formula & symmetry & system & theory & remark & highest phonon wavenumber at q = 0 (without LO–TO splitting) [1/cm] & experiment \\
\hline
rhombohedral B$_2$CS & R3m & at 4.5 gigapascals & DFT-PBEsol & without LO-TO splitting & 1059 & - \\
orthorhombic silicon diselenide & Ibam & -0.75% (100) biaxial strain & PBE+D3(BJ) & without LO-TO splitting & 495 & unstrained SiSe2 (bulk chain structure of edge-sharing tetrahedra, Ibam): highest zone-centre phonon = 515 cm⁻¹ (Raman) \\
BaCuTeF & P4/nmm & - & DFT (LDA) & without LO-TO splitting & 258 & - \\
KScTi2O6 & Amm2 & - & MACE-MPA-0 (machine-learned potential) & without LO-TO splitting & 789 & - \\
orthorhombic ordered Ge$_{0.5}$Si$_{0.5}$O$_2$ & Cmmm & +0.8% uniaxial deformation along [100] & DFT-PBEsol & without LO-TO splitting & 864 & - \\
orthorhombic magnesium fluoride & Imma & Imma input geometry & DFT-PBE & without LO-TO splitting & 625 & MgF2 (P42/mnm): highest zone-centre phonon = 515 cm⁻¹ (polarized Raman scattering at room temperature) \\
black arsenic & - & at 0.5 gigapascals & PBE+D3(BJ) & without LO-TO splitting & 252 & As (orthorhombic, black phosphorus type, Cmce) at ambient pressure: highest zone-centre phonon = 258 cm⁻¹ (Raman spectroscopy) \\
tetragonal intermetallic BaNbMnBi$_2$ & I-4m2 & - & SevenNet-0 (machine-learned potential) & without LO-TO splitting & 150 & - \\
rhombohedral Cd$_2$PCl & R3m & - & PBE+D3(BJ) & without LO-TO splitting & 296 & - \\
cubic barium tin oxide & Pm-3m & initial symmetry P4mm & DFT-PBEsol & without LO-TO splitting & 605 & highest zone-centre phonon = 723 cm⁻¹ (cubic perovskite, single crystal, LO3 mode, flux-grown, far-IR spectroscopy) \\
rock-salt magnesium selenide & - & +0.75% uniaxial deformation along [110] & DFT-PBE & without LO-TO splitting & 177 & - \\
2H-tin(IV) sulfide & P-3m1 & shear strain of +3.6% between the [1-100] and [0001] directions & PET-OMat-S+D3(BJ) (machine-learned potential) & without LO-TO splitting & 337 & unstrained SnS2 (P-3m1): highest zone-centre phonon = 339 cm⁻¹ (single crystal, room-temperature far-infrared reflectivity) \\